DFT results

As3Ga5InSb3 (space group P3m1), +0.8% equibiaxial strain in (0001) by DFT-r2SCAN (remark: without LO-TO splitting) => highest zone-center phonon frequency 252 cm⁻¹
C3Ge3Si2 (space group Fmm2) by DFT (LDA) (remark: without LO-TO splitting) => highest zone-center phonon frequency 739 cm⁻¹
ordered LiHgP0.5Sb0.5 (space group R3m), [1-100] axis strained uniaxially by -0.5% by DFT-PBEsol (remark: without LO-TO splitting) => highest zone-center phonon frequency 301 cm⁻¹
BHfRu3 (space group Pm-3m) by rev-vdW-DF2 (remark: without LO-TO splitting) => highest zone-center phonon frequency 648 cm⁻¹
ordered In0.75Ga0.25Se0.25S0.75 (space group Pm) by DFT-HSE06 (remark: without LO-TO splitting) => highest zone-center phonon frequency 353 cm⁻¹
AgCa2In (space group Fm-3m) by rev-vdW-DF2 (remark: without LO-TO splitting) => highest zone-center phonon frequency 184 cm⁻¹
MoNTi (space group P4/nmm) by DFT-HSE06 (remark: without LO-TO splitting) => highest zone-center phonon frequency 635 cm⁻¹
CaCu3Ge (space group P4mm) by DFT-HSE06 (remark: without LO-TO splitting) => highest zone-center phonon frequency 276 cm⁻¹
Sr2Cu3Ge (space group R-3m) by DFT-r2SCAN (remark: without LO-TO splitting) => highest zone-center phonon frequency 163 cm⁻¹
ordered ZnSn0.5Si0.5As2 (space group I-42m), +0.8% equibiaxial strain in (001) by DFT-r2SCAN (remark: without LO-TO splitting) => highest zone-center phonon frequency 401 cm⁻¹
COTa2 (space group P4/mmm), in the unit cell of Zr2CO by DFT-HSE06 (remark: without LO-TO splitting) => highest zone-center phonon frequency 427 cm⁻¹
LaO4V (space group I41/a) by CAM-B3LYP (remark: without LO-TO splitting) => highest zone-center phonon frequency 893 cm⁻¹ [observed: LaO4V (monazite, P21/c): highest zone-centre phonon = 881 cm⁻¹ (infrared)]
InMn2Sn (space group P4/mmm) by DFT-PBEsol (remark: not the ground state; without LO-TO splitting) => highest zone-center phonon frequency 216 cm⁻¹
HfMoS2Te2 (space group P-6m2) by rVV10 (remark: without LO-TO splitting) => highest zone-center phonon frequency 357 cm⁻¹
Co2Ni2Pt (space group C2/m) by DFT-r2SCAN (remark: without LO-TO splitting) => highest zone-center phonon frequency 249 cm⁻¹
Hf2S2Se4Ti (space group P3m1), (0001) plane strained biaxially by -4.5%, remaining dimensions unchanged by r²SCAN+D3(BJ) (remark: without LO-TO splitting) => highest zone-center phonon frequency 354 cm⁻¹
A15 AuV3, +1.2% equibiaxial strain in (001) by DFT-PBEsol (remark: without LO-TO splitting) => highest zone-center phonon frequency 242 cm⁻¹
PbSiAs2 (space group I-42d) by DFT-PBEsol (remark: without LO-TO splitting) => highest zone-center phonon frequency 397 cm⁻¹
CPZr2 (space group R-3m) by DFT-PBEsol (remark: without LO-TO splitting) => highest zone-center phonon frequency 522 cm⁻¹
Sr3BaO4 (space group Pm-3m) by DFT-r2SCAN (remark: without LO-TO splitting) => highest zone-center phonon frequency 304 cm⁻¹
InGa5P5Sb (space group P3m1), +1.2% biaxial strain in the (0001) plane by GFN1-xTB (tight binding) (remark: without LO-TO splitting) => highest zone-center phonon frequency 360 cm⁻¹
GaSe2Y3 (space group Immm), +2% equibiaxial strain in (001) by DFT-PBEsol (remark: without LO-TO splitting) => highest zone-center phonon frequency 207 cm⁻¹
AsCdPt5 (space group P4/mmm), in the unit cell of CdPt5P by HSE12 (remark: without LO-TO splitting) => highest zone-center phonon frequency 259 cm⁻¹
LuPt2Si2 (space group I4/mmm), in the unit cell of LuCr2Si2 by PET-OMat-S (machine-learned potential) (remark: without LO-TO splitting) => highest zone-center phonon frequency 536 cm⁻¹
N3NbTa2 (space group Amm2) by DFT-PBEsol (remark: without LO-TO splitting) => highest zone-center phonon frequency 591 cm⁻¹
ZnAl2O4 spinel (space group Fd-3m), -2.25% uniaxial strain along [111] by DFT-r2SCAN (remark: without LO-TO splitting) => highest zone-center phonon frequency 793 cm⁻¹ [observed: unstrained ZnAl2O4 (Fd-3m): highest zone-centre phonon = 758 cm⁻¹ (single crystal, Raman)]
InPt2Ti (space group Fm-3m) by GAM (remark: without LO-TO splitting) => highest zone-center phonon frequency 197 cm⁻¹
wurtzite-derived MoN4Zn3, -1% equibiaxial strain in (001) by DFT-PBEsol (remark: without LO-TO splitting) => highest zone-center phonon frequency 843 cm⁻¹
CdNiRhTl (space group F-43m) by DFT-HSE06 (remark: without LO-TO splitting) => highest zone-center phonon frequency 173 cm⁻¹
InOSe2Y (space group P4/nmm) by SevenNet-l3i5 (machine-learned potential) (remark: without LO-TO splitting) => highest zone-center phonon frequency 488 cm⁻¹
AgInLaSr (space group F-43m) by MACE-MPA-0 (machine-learned potential) (remark: without LO-TO splitting) => highest zone-center phonon frequency 113 cm⁻¹
Ti3MoSi2 (space group Cmmm) by DFT-PBEsol (remark: without LO-TO splitting) => highest zone-center phonon frequency 378 cm⁻¹